DFT results

At the r2SCAN level, AgGaTe2 (silver gallium ditelluride) (P-4m2, #115) shows a band gap E_g neglecting spin-orbit coupling (r2SCAN) of 0.12 eV. In the lab, AgGaTe2 (I-42d) shows a band gap of 1.32 eV.

At the r2SCAN level, Cs2Pb3F8 (C2/m, #12) shows a band gap E_g neglecting spin-orbit coupling (r2SCAN) of 3.66 eV.

At the r2SCAN level, HgZn(AsO4)(OH) (Pnma, #62) shows a band gap E_g neglecting spin-orbit coupling (r2SCAN) of 2.13 eV.

According to r2SCAN, Rh2O3 (dirhodium trioxide) (Pbca, #61) has a band gap E_g neglecting spin-orbit coupling (r2SCAN) of 0.94 eV. Measurements on Rh2O3 (Pbca) find a band gap of 1.2 eV (III).

According to r2SCAN, HfZrN2I2 (Pmm2, #25) has a band gap E_g neglecting spin-orbit coupling (r2SCAN) of 1.84 eV.

According to r2SCAN, In2TeO6 (indium tellurate) (P42/mnm, #136) has a band gap E_g neglecting spin-orbit coupling (r2SCAN) of 1.36 eV.

At the r2SCAN level, C10H8CdCl2N2 (C2/c, #15) shows a band gap E_g neglecting spin-orbit coupling (r2SCAN) of 3.06 eV.

At the r2SCAN level, C13H17ClN2O3S (P-1) shows a band gap E_g neglecting spin-orbit coupling (r2SCAN) of 2.38 eV.

According to r2SCAN, SbF3 (Swarts reagent) (P4/nmm, #129) has a band gap E_g neglecting spin-orbit coupling (r2SCAN) of 3.97 eV. Experiment gives SbF3 (Ama2) an optical gap of 4.3 eV (UV-vis-NIR absorption edge).

At the r2SCAN level, K2MgSnO4 (I-4, #82) shows a band gap E_g neglecting spin-orbit coupling (r2SCAN) of 3.40 eV.

According to r2SCAN, Hg2In2ZrCl6 (C2/m, #12) has a band gap E_g neglecting spin-orbit coupling (r2SCAN) of 1.24 eV.

According to r2SCAN, La(SeH)2Cl (P21/m, #11) has a band gap E_g neglecting spin-orbit coupling (r2SCAN) of 2.50 eV.